We ran PW91 on the (100) face of Sc2O3 (C2/m) (11.3 Å thick film) and found that its ionization energy is 6.54 eV. When the (110) surface of Co (Fm-3m) (7.4 Å film) is calculated with EAM (force field), the surface energy is 2.59 J/m2. In experiments on Co (Fm-3m), the mean surface energy is 2.282 J/m² (high temperature, near melting point). We ran PBEsol on Sr_Y (site 2 of 2) in Y2ScGaN4 (R3m) (site fraction 1/8) and found that its lattice constant a is 3.301 Å, its lattice constant c is 31.61 Å, its mean distance from the doped site to its 6 nearest neighbours is 2.480 Å and its change in volume per atom is 1.374 %. We ran PBEsol on V_O^0 (site 4 of 5) in SrTiGeO5 (P21/c) (supercell size: 32 atoms) and found that its mean outward shift of the defect site's first shell of neighbours is 0.090 Å and its largest shift of a host atom is 0.212 Å. When the (11-20) face of HfN (P63mc) (6.9 Å thick film) is calculated with rev-vdW-DF2, the surface energy is 1.40 J/m2. When Se_S in ordered SnS0.5Te0.5 (R-3m) (site fraction 1/7) is calculated with r²SCAN, the lattice constant a is 4.326 Å, the lattice constant c is 21.01 Å, the mean distance from the doped site to its 6 nearest neighbours is 3.006 Å and the change in volume per atom is 0.756 %. When As_S (site 2 of 4) in HfZrS2Te2 (Pm) (12.5% As doping) is calculated with r2SCAN+D3(BJ), the density of states within about 0.4 eV of the Fermi level is 0.177 states/eV per atom. When the (110) surface of chalcopyrite AgGaS2 (I-42d) (6.1 Å film) is calculated with PBE+D3, the electron affinity is 3.96 eV. We ran PET-OMat-S+D3(BJ) (machine-learned potential) on antifluorite K2S and found that its longitudinal speed of sound in a polycrystal is 4.165 km/s, its transverse speed of sound in a polycrystal is 2.155 km/s and its elastic Debye temperature is 224.0 K. We ran PBE on the (100) face of alpha-CdSO4 (9.8 Å thick film) and found that its electron affinity is 4.58 eV. We ran r2SCAN+D3(BJ)-ATM on O_C in Zr3CN (R3c) (site fraction 1/6) and found that its density of states within about 0.4 eV of the Fermi level is 0.541 states/eV per atom. We ran PBE+D3(BJ) on a sheet of HfNbS4 (P2/m) (1 layer) and found that its cleavage energy is 0.50 J/m2. We ran LDA on a sheet of YBiI6 (R3) (layer count 1) and found that its electron affinity is 3.72 eV. When V_Ti^0 (site 2 of 2) in NbTi3O8 (Cmmm) (24-atom supercell, referenced to the pure elements) is calculated with AM05 (remark: doubtful: it includes the strain energy of another functional's geometry), the formation energy is 9.27 eV. When Sc substituting for Ta in 1T-TaS2 (P-3m1) (25% Sc) is calculated with r2SCAN+D3(BJ), the density of states within about 0.4 eV of the Fermi level is 0.310 states/eV per atom. When a sheet of Ta3CrTe4Se4 is calculated with HSE06 (remark: not the ground state), the largest spin moment on one atom is 2.807 μB. When a sheet of Sn3S2Te2Se2 is calculated with PBE+D3 (remark: doubtful), the ionization energy is 5.73 eV. When Al_P^0 (next to 2 Al, 1 Ga and 1 In) in InGaAlP3 (Cm) (supercell size: 36 atoms) is calculated with LDA, the largest spin moment on one atom is 0.000 μB. When the (100) surface of Y2ScInN4 (I4/mmm) (4.8 Å film) is calculated with PBE0, the computed band gap is 2.03 eV. When a neutral Al vacancy (site 1 of 3) in InAl3N4 (P3m1) (32-atom cell) is calculated with r2SCAN+D3(BJ) (remark: doubtful: the moment doesn't fit the electron count, so bands are partly filled on this k-mesh), the net spin moment of the cell is 2.58 μB and the largest spin moment on one atom is 0.240 μB. When the (110) face of ordered Ta0.5Nb0.5Ru (P4/mmm) (6.4 Å thick film) is calculated with r²SCAN, the density of states within about 0.2 eV of the Fermi level is 0.732 states/eV per atom. We ran HSE06+D3(BJ) on the (10-10) face of hexagonal CdSe (3.8 Å thick film) and found that its electron affinity is 3.59 eV. Experimentally, CdSe (P63mc) has an electron affinity of 4.87 eV (photoemission ionisation energy minus band gap). When a neutral As vacancy (site 2 of 4) in GaAl2BAs4 (Pm) (32-atom cell) is calculated with PBE (remark: doubtful: the moment doesn't fit the electron count, so bands are partly filled on this k-mesh), the computed widest gap near the Fermi level is 0.340 eV and the computed gap between filled and empty levels is 0.000 eV. When HfTaTi2O8 (Cmm2) is calculated with r²SCAN, the largest spin moment on one atom is 0.416 μB. When the (100) face of TiMoC (I-4m2) (8.5 Å thick film) is calculated with PBEsol, the work function is 4.09 eV. We ran PBEsol on Cr2AlB2 (Cmmm) and found that its density of states within about 0.4 eV of the Fermi level is 0.506 states/eV per atom. We ran HSE06@PBE on a sheet of H5As3O10 (P-1) (1 layer) and found that its computed smallest direct gap is 5.274 eV. When the (11-20) face of CdZn2Se3 (P3m1) (4.2 Å thick film) is calculated with PBE, the surface energy is 0.20 J/m2. We ran PBE on the (11-20) face of Li2TaSbO6 (R-3) (7.8 Å thick film) and found that its surface energy is 1.32 J/m2. When Ba_Y (site 1 of 3) in Y3ScO6 (R3) (site fraction 1/9) is calculated with LAK, the net spin moment of the cell is 1 μB and the largest spin moment on one atom is 0.206 μB. When a neutral H interstitial in SiSn (Ama2) (48-atom cell) is calculated with r²SCAN, the density of states within about 0.4 eV of the Fermi level is 0.332 states/eV per atom. We ran PBEsol on the (100) surface of LaCuOSe (P4/nmm) (8.0 Å film) and found that its ionization energy is 3.66 eV.